Crystal, Symmetry, Functional, Remark, Result, observed
PtAs2, Pa-3, r2SCAN+D4, -, lattice constant a 5.989 Å, "a = 5.968 Å (pyrite, 298 K, X-ray diffraction)"
MgNaF3, Pnma, PBE0, -, lattice constant a 5.506 Å; lattice constant b 7.675 Å; lattice constant c 5.358 Å, "a = 5.481, b = 7.641, c = 5.335 Å (125 K, diffraction, on the paper's own axes)"
rock salt LaN, Fm-3m, revTPSS, -, lattice constant a 5.294 Å, a = 5.3 Å (NaCl type)
CsB3O5, P212121, vdW-DF-cx, -, lattice constant a 6.225 Å; lattice constant b 8.528 Å; lattice constant c 9.119 Å, "a = 6.213, b = 8.521, c = 9.17 Å (diffraction, on the paper's own axes)"
pyrite FeS2, Pa-3, revTPSS, -, lattice constant a 5.374 Å, a = 5.417 Å (pyrite)
Ag4V2O7, Pbca, DFT (LDA), it relaxed far from the starting structure, lattice constant a 11.072 Å; lattice constant b 12.906 Å; lattice constant c 18.531 Å, -
B1 CaTe, -, revPBE+D3, -, lattice constant a 6.265 Å, "a = 6.348 Å (powder, X-ray diffraction)"
L12 Pt3Tm, -, DFT-PBE, -, lattice constant a 4.089 Å, a = 4.042 Å (ordered Cu3Au type)
Li2WO4, R-3, r2SCAN0, -, lattice constant a 14.260 Å; lattice constant c 9.502 Å, "a = 14.361 Å (trigonal, 300 K, powder XRD)"
CsTa3O12Se2, P-3m1, vdW-DF2, -, lattice constant a 5.680 Å; lattice constant c 10.739 Å, "a = 5.515, c = 10.571 Å (293 K, diffraction)"
β-CdTeO3, Pnma, BLYP, -, lattice constant a 7.927 Å; lattice constant b 14.811 Å; lattice constant c 11.537 Å, "a = 7.458, b = 14.522, c = 11.046 Å (293 K, diffraction, on the paper's own axes)"
α-Zn2BaAs2, Pnma, r2SCANh, -, lattice constant a 10.029 Å; lattice constant b 4.248 Å; lattice constant c 10.862 Å, "a = 10.01, b = 4.246, c = 10.91 Å (diffraction, on the paper's own axes)"
SbO2, Pna21, LAK, -, lattice constant a 5.519 Å; lattice constant b 4.890 Å; lattice constant c 11.968 Å, "a = 5.436, b = 4.81, c = 11.76 Å (diffraction, on the paper's own axes)"
SnZrS3, Pnma, SCAN, -, lattice constant a 9.404 Å; lattice constant b 3.741 Å; lattice constant c 13.997 Å, "a = 9.188, b = 3.717, c = 13.839 Å (diffraction, on the paper's own axes)"
sulvanite (VCu3S4), -, DFT (r2SCAN), -, lattice constant a 5.386 Å, "a = 5.38 Å (H2_4, diffraction)"
rock salt AgCl, -, RPBE, -, lattice constant a 5.768 Å, a = 5.55 Å (cubic)
In3Ce, Pm-3m, DFT-PBE, -, lattice constant a 4.718 Å, a = 4.691 Å (diffraction)
perovskite BaZrS3, Pnma, PBE0, -, lattice constant a 7.114 Å; lattice constant b 9.988 Å; lattice constant c 7.005 Å, "a = 7.053, b = 9.973 Å (orthorhombic distorted perovskite (GdFeO3 type), powder, Pnma setting, X-ray diffraction, on the paper's own axes)"
zinc blende CuF, -, optB88-vdW, -, lattice constant a 4.842 Å, -
SbSeI, Pnma, revPBE, it relaxed far from the starting structure, lattice constant a 12.150 Å; lattice constant b 4.283 Å; lattice constant c 12.666 Å, "a = 8.698, b = 4.127, c = 10.412 Å (diffraction, on the paper's own axes)"
Sn2Ga2S5, Pna2_1, DFT-PBEsol, -, lattice constant a 12.344 Å; lattice constant b 6.203 Å; lattice constant c 10.758 Å, "a = 12.41, b = 6.22, c = 10.88 Å (diffraction, on the paper's own axes)"
SmK3As2S8, C2/c, DFT-PBE, -, lattice constant a 10.560 Å; lattice constant b 19.473 Å; lattice constant c 9.114 Å; cell angle β 117.93 degrees, -
LiAl(PO4)(OH), P-1, DFT (LDA), -, lattice constant a 4.962 Å; lattice constant b 5.150 Å; lattice constant c 6.944 Å; cell angle α 106.35 degrees; cell angle β 109.16 degrees; cell angle γ 98.21 degrees, "a = 5.18, b = 7.15, c = 5.04 Å (triclinic montebrasite, structure determination from earlier work, on the paper's own axes)"
cubic CoSe2, Pa-3, PBE+D3, -, lattice constant a 5.772 Å, a = 5.861 Å (pyrite)